First-principles data

Li₂CoGeO₄ (P2/m), +1% uniaxial deformation along [010]; DFT-PBE; volume: 9 Å³ per atom
Pb₂ZrTiO₆ (Pmm2), (001) in-plane biaxial strain of -1.6%; SevenNet-l3i5+D3(BJ) (machine-learned potential); volume: 14 Å³ per atom
corundum (Al₂O₃); WC; theoretical band gap: 6.0 eV; vs experiment: band gap 8.8 eV (α, direct)
4H-SiC, at 3 gigapascals; DFT-PBEsol; volume: 10 Å³ per atom; vs experiment: SiC (24-layer polytype, R3m) at ambient pressure: volume 10.37 Å³/atom (diffraction)